BeBa2N2 (space group I4/mmm)
functional: TASK
calculated band gap: 1.77 eV

BaMnGa2Ge (space group P4/mmm), -1.2% biaxial strain in the (100) plane
functional: hybrid DFT (HSE06)
calculated band gap: 0.00 eV

GeSiO4 (space group I41md), uniaxial strain ε = +2% along [110]
functional: PBE0
calculated band gap: 5.96 eV

BrCl (space group Cm)
functional: HSE06+D3(BJ)
calculated band gap: 3.75 eV

BiZnI (space group Cmcm), uniaxial strain ε = -1.6% along [001]
functional: rVV10
calculated band gap: 0.00 eV

KInCl3 (space group R3), -0.5% biaxial strain in the (0001) plane
functional: hybrid DFT (HSE06)
calculated band gap: 3.02 eV

LaEu3Fe4C4 (space group I4mm)
functional: HISS
calculated band gap: 0.00 eV

Al2ZnSe4 (space group I-42m), (110)-plane biaxial strain: +2%
functional: DFT (PBEsol)
calculated band gap: 1.77 eV
experiment: unstrained Al2ZnSe4 (I-4): band gap 3.52 eV (13 K, optical energy gap)

SnTe (space group P63mc)
functional: r2SCAN+rVV10+SOC
calculated band gap: 0.00 eV
experiment: SnTe (Fm-3m): band gap 0.18 eV

Te2SeSO8 (space group Cm)
functional: HISS
calculated band gap: 4.99 eV

Al3ZnSc2 (space group R-3m)
functional: hybrid DFT (HSE06)
calculated band gap: 0.00 eV

ReW2S5Te (space group Cm)
functional: LAK
calculated band gap: 0.00 eV

BiLa4SbO4 (space group Cmmm)
functional: HISS
calculated band gap: 0.00 eV

HfPdAuGa (space group F-43m)
functional: DFT (PBEsol)
calculated band gap: 0.00 eV

AuY2O2 (space group I4/mmm)
functional: hybrid DFT (HSE06)
calculated band gap: 0.00 eV

Zn4SiGeO8 (space group F-43m)
functional: hybrid DFT (HSE06)
calculated band gap: 3.94 eV

NiV2Si2 (space group Immm)
functional: HISS
calculated band gap: 0.00 eV

L10 IrTa, uniaxial strain ε = +1% along [100]
functional: mBEEF
calculated band gap: 0.00 eV

YSc2GaN4 (space group Pmmm), on the lattice of YSc2InN4
functional: DFT-LDA
calculated band gap: 0.47 eV

Al3GaPAs3 (space group Cm), (010)-plane biaxial strain: -0.5%
functional: LMBJ
calculated band gap: 2.13 eV

PbSn2O6 (space group Cm)
functional: DFT (PBEsol)
calculated band gap: 0.57 eV

AgCaSeBr (space group R-3m), same cell size and shape as CaAgSeI
functional: HSE06+D3
calculated band gap: 2.64 eV

WNbVC3 (space group I4mm), uniaxial strain ε = +1% along [100]
functional: DFT (PBEsol)
calculated band gap: 0.00 eV

Zn2BaN2 (space group P-3m1)
functional: hybrid DFT (HSE06)
calculated band gap: 1.81 eV